DFT results

- orthorhombic germanium monoselenide, using the r2SCAN-rVV10 relaxed structure: G₀W₀@r2SCAN calculated least direct gap 1.53 eV; vs experiment: smallest direct gap 1.15 eV (single crystal, room-temperature absorption)
- barium bismuth indium selenide Ba₂BiInSe₅ (Cmc2₁, no. 36): DFT (r2SCAN) lattice constant a 4.349 Å, lattice constant b 19.355 Å, lattice constant c 13.371 Å; vs experiment: a = 4.328, b = 19.117, c = 13.181 Å (293 K, diffraction, on the paper's own axes)
- intermetallic Ni₂TiSn (Fm-3m, no. 225): DFT (PBEsol) formation energy -0.48 eV per atom; vs experiment: formation enthalpy -187 kJ/mol (298 K, direct reaction calorimetry)
- cubic boron monophosphide: DFT (r2SCAN) elastic constant C33 361 GPa, elastic constant C44 197 GPa, elastic constant C66 197 GPa; vs experiment: C44 160 GPa (293 K)
- γ-lithium metaaluminate: r2SCAN+D4 lattice constant a 5.143 Å, lattice constant c 6.227 Å; vs experiment: a = 5.181, c = 6.309 Å (γ-NaAlO2 type)
- wurtzite ZnO (P63mc): HSE06+D3 (remark: the highest polar mode's) TO phonon at Γ 415 cm⁻¹; vs experiment: zone-centre TO phonon 378 cm⁻¹ (single crystal, A1, inelastic neutron scattering)
- Ba₃V₂O₈ (barium orthovanadate) (R-3m, no. 166): DFT (r2SCAN) (remark: the highest of several in any direction) LO phonon at Γ 936 cm⁻¹
- cubic cesium trichlorostannate (Pm-3m, no. 221): optB88-vdW lattice constant a 5.561 Å; vs experiment: a = 5.589 Å (powder XRD)